compound & space group & system & functional & result & experimental value \\
\hline
tetragonal Co2PtV & P4/mmm & - & PBEsol & elastic constant C12 183.7 GPa; elastic constant C13 185.0 GPa; elastic constant C33 397.7 GPa; elastic constant C44 208.2 GPa; largest spin moment on one atom 0.605 μB; Poisson's ratio (Hill average) 0.244 & - \\
Zn2SbFe3O8 & R-3m & - & PBEsol & volume 11.1 Å³/atom & - \\
cubic GdGaO3 (gadolinium orthogallate) & Pm-3m & - & LDA & hole mass (harmonic mean over directions) 0.827 m_e; largest spin moment on one atom 6.874 μB & - \\
CoAl6 & R-3m & spins alternating (11-20) planes & MS-PBEl & density of states within about 0.4 eV of the Fermi level 0.404 states/eV per atom; largest spin moment on one atom 0.846 μB & - \\
Ba2Mg6Si2Ge & Ima2 & - & PBEsol & formation energy -0.29 eV/atom & - \\
trigonal CoMoTi & P3m1 & - & r²SCAN & formation energy 0.22 eV/atom & - \\
cotunnite hafnium oxide & Pnma & - & HSE06 & lattice constant a 5.502 Å; lattice constant b 3.296 Å; lattice constant c 6.431 Å; density 11.99 g/cm³; mean distance to the nearest neighbour 2.123 Å & HfO2 (tetragonal, P42/nmc): density 10 g/cm³ (high-temperature form) \\
orthorhombic PdSn3 & Cmce & (001) plane strained biaxially by +0.5% & PBEsol & volume 22.5 Å³/atom & unstrained PdSn3 (Cmce): volume 22.60 Å³/atom (diffraction) \\